Computed values

With vdW-DF-cx, we obtain for K2Ce(PO4)2 (I41/amd) a V/N of 16.1 Å^3/atom. In the lab, it shows a volume of 15.86 Å³/atom (diffraction).
Calculations on BeTe (F-43m) with r2SCAN0 yield a V/N of 22.4 Å^3/atom.
With PBE+D3, we obtain for Sn₃HgCs₂S₈ (#19) a V/N of 30.2 Å^3/atom. Experiment gives it a volume of 30.25 Å³/atom (293 K, diffraction).
Calculations on YVO4 (I41/amd) with LDA yield a V/N of 12.8 Å^3/atom. As measured, it has a volume of 13.28 Å³/atom (diffraction).
With PBE+D3, we obtain for zircon-type VCeO₄ a V/N of 14.3 Å^3/atom. In experiments on it, the volume is 14.62 Å³/atom (diffraction).
With vdW-DF2, we obtain for α-GeS a V/N of 25.5 Å^3/atom. Measurements on it find a volume of 20.48 Å³/atom (diffraction).
With r2SCAN+rVV10, we obtain for β-PbF₂ a V/N of 17.1 Å^3/atom. In the lab, it shows a volume of 17.38 Å³/atom (diffraction).
With optB88-vdW, we obtain for V₂C (#60) a V/N of 10.9 Å^3/atom. As measured, it has a volume of 10.99 Å³/atom (diffraction).
Calculations on bixbyite In₂O₃ with HSEsol yield a V/N of 12.7 Å^3/atom. Experiment gives In2O3 (Ia-3) a volume of 12.94 Å³/atom (diffraction).
Calculations on LiCaAlF6 (P-31c) with optB86b-vdW yield a V/N of 11.7 Å^3/atom. Experimentally, it has a volume of 11.57 Å³/atom (diffraction).
Calculations on Ga₂SrS₄ (#70) with vdW-DF2 yield a V/N of 25.6 Å^3/atom.
Calculations on HoMnO3 (P63cm) with revPBE yield a V/N of 12.7 Å^3/atom. Experimentally, it has a volume of 12.43 Å³/atom (diffraction).
Calculations on GdRh2 (Fd-3m) with revPBE yield a V/N of 18.4 Å^3/atom.
Calculations on InSb₂Se₄Br (#12) with r2SCAN+D4 yield a V/N of 28.0 Å^3/atom. Measurements on it find a volume of 27.35 Å³/atom (293 K, diffraction).
With LDA, we obtain for Ti₃GeC₂ (#194) a V/N of 11.7 Å^3/atom.
Calculations on antifluorite Li₂Te with vdW-DF-cx yield a V/N of 23.0 Å^3/atom. In experiments on it, the volume is 22.93 Å³/atom (diffraction).